With r2SCAN+rVV10, we obtain for the (100) surface of ordered Si₀.₅Ge₀.₅ (space group Iba2) (13.5 Å film with H-terminated surfaces) (remark: doubtful: it includes the strain energy of another functional's geometry) an excess energy per unit surface area vs. the bulk and free H₂ molecules of 0.280 J m-2. With PBE+D3, we obtain for a two-dimensional crystal of ordered Bi₂S₀.₅Se₂.₅ (remark: doubtful) an IP of 5.88 eV. Calculations on the (101̄0) surface of InVC₂ (space group P6₃mc) (8.9 Å thick layer) with PBEsol yield an average distance from each atom to its closest neighbor of 1.945 angstrom, a vertical distance between the film's topmost and bottommost nuclei of 7.433 angstrom and a minimum interatomic distance of 1.817 angstrom. Calculations on ordered Sn₀.₅Ge₀.₅Sb₂Te₄ (space group P2/m) with rev-vdW-DF2 yield a unit-cell edge length a of 7.520 angstrom, a b lattice parameter of 4.326 angstrom, a lattice constant c of 13.95 angstrom, a volumetric mass density of 6.317 g cm⁻³, an average distance from each atom to its closest neighbor of 3.032 angstrom and a conventional unit cell angle β of 100.3 degrees. Calculations on ordered Sc₀.₅In₀.₁₂₅Al₀.₃₇₅N (space group P2/m) with r2SCAN yield an electron effective mass of 0.32 mₑ. Calculations on TiMoS₄ (space group Cm) with PBE yield a near-Fermi-level density of states (DOS, window half-width ≈ 0.2 eV) of 0.568 states/eV per atom. Calculations on HfSnO₄ (space group P2₁2₁2) with PBEsol yield an electron effective mass of 0.37 mₑ. Calculations on YZrCl₂ (space group R3m) with r2SCAN+D3(BJ) yield a calculated E_g of 0.00 eV. Calculations on the (110) surface of anatase-type ZrO₂ (7.0 Å thick layer) with PBE yield a calculated E_g of 3.39 eV. As measured, bulk ZrO2 (phase not stated) has a band gap of 5.8 eV. Calculations on the (110) surface of WGeSi (space group I4mm) (7.0 Å film) with PBE yield a workfunction of 4.36 eV. With r2SCAN, we obtain for CrB-type CaSi (remark: doubtful: it includes the strain energy of another functional's geometry) an E_f of -0.59 eV/atom. Experiment gives it a formation enthalpy of -99.2 kJ/mol (give or take 0.023, at 298 K, from vapour pressures by Knudsen effusion). Calculations on RuCuAl (space group Fmmm) with PBE yield a near-Fermi-level density of states (DOS, window half-width ≈ 0.4 eV) of 0.597 states/eV per atom. Calculations on B4 MgS with PET-MAD-S 1.6 (machine-learned potential) yield a volume per atom of 22.7 Å³/atom. Measurements on MgS (Fm-3m) find a volume of 17.61 Å³/atom (diffraction). With MACE-MPA-0 (machine-learned potential), we obtain for the (110) surface of Si (space group Ia-3) (4.7 Å film, hydrogen-capped) an excess energy per unit surface area vs. the bulk and free H₂ molecules of -0.063 J m-2. Calculations on cubic BAs (space group F4̄3m) with LDA yield an electron effective mass of 0.29 mₑ. With SevenNet-0+D3(BJ) (machine-learned potential), we obtain for YScN₂ (space group P4/mmm) an isotropic shear modulus μ (Hill approximation) of 102.2 GPa, an E_Hill of 261.2 GPa, an elastic constant C11 of 330.6 GPa, an elastic constant C12 of 136.2 GPa, an elastic constant C13 of 124.3 GPa and an elastic constant C33 of 336.6 GPa. Calculations on La3InN (space group P4/mmm) (under -1.2% of biaxial strain in the (001) plane) with PBE yield a near-Fermi-level density of states (DOS, window half-width ≈ 0.4 eV) of 0.537 states/eV per atom. With PBE+D3(BJ), we obtain for a two-dimensional crystal of Bi₂Te₂Se (space group R3m) (2-layer) a calculated E_g of 0.57 eV. Experiment gives bulk Bi2Te2Se (R-3m) a band gap of 0.3 eV. With LDA, we obtain for a sheet of WSSe (space group R3m) (1 layer) (remark: doubtful) an EA of 4.22 eV. Calculations on the neutral V_La defect in rhombohedral LaOF (supercell size: 24 atoms) with r2SCAN+rVV10 yield a M_tot per cell of 3 μB and a maximum site-projected spin moment of 0.766 μB. With PBE, we obtain for Co₂ZrSi₂ (space group Fmmm) a near-Fermi-level density of states (DOS, window half-width ≈ 0.4 eV) of 0.596 states/eV per atom. With LDA, we obtain for the neutral V_Cd defect in ordered Cd₀.₂₅Zn₀.₇₅S₀.₂₅Se₀.₇₅ (space group R3m) (supercell size: 32 atoms) (remark: doubtful: the moment doesn't fit the electron count, so bands are partly filled on this k-mesh) a calculated largest E_g near the Fermi energy of 1.154 eV and a calculated energy of the lowest unoccupied state relative to the highest occupied state of 0.000 eV. Calculations on ordered Hf₀.₇₅Zr₀.₂₅S₂ (space group P2/m) with LDA yield a volume per atom of 20.6 Å³/atom. Calculations on KGeI₃ (space group R3m) with PBEsol yield a volume per atom of 40.4 Å³/atom. Calculations on the Br_S defect (site 1 of 2) in Sc₂S₃ (space group C2/m) (1/18 substitution) with PBEsol (remark: doubtful) yield a ΔE_sub of 0.05 eV. Calculations on the (0001) surface of ilmenite-type ZnSnO3 (space group R-3) (9.5 Å film) with SevenNet-0 (machine-learned potential) yield a surface energy per unit area of 0.32 J m-2. With optB88-vdW, we obtain for a two-dimensional crystal of LiAgReI₆ (space group R3) (1L) a maximum site-projected spin moment of 2.284 μB. Calculations on Mg3SeTe2 (space group C2/m) with r2SCAN yield a volume per atom of 24.3 Å³/atom. With PBEsol, we obtain for a neutral Al vacancy (site 2 of 3) in GaAl3O6 (space group R3) (40-atom cell) a M_tot per cell of 2.999 μB and a maximum site-projected spin moment of 0.336 μB. Calculations on the (112̄0) surface of Cs₂GeCS (space group P6̄m2) (7.1 Å thick layer) with PBE yield a calculated E_g of 0.00 eV. With PBEsol, we obtain for the (110) surface of WNi (space group P4/mmm) (7.5 Å thick layer) a workfunction of 4.49 eV. Calculations on a (0001)-oriented film of Y₂O₃ (approximately 10 Å thick) with WC yield a calculated E_g of 3.08 eV.